Calculated properties

ordered Li₂Zr₀.₅Ti₀.₅N₂ in P2 by PBEsol, at 300 K with vibrations => vibrationally corrected PBEsol equilibrium volume at 300 K 9.56 Å3/atom
HoNaO₂ in R3̄m by PBEsol, at 300 K with vibrations => vibrationally corrected PBEsol equilibrium volume at 300 K 13.73 Å3/atom
ScNiB4 in Cmmm by PBEsol, at 300 K with vibrations => vibrationally corrected PBEsol equilibrium volume at 300 K 8.70 Å3/atom [observed: ScNiB4 (Pbam): volume 8.84 Å³/atom (diffraction)]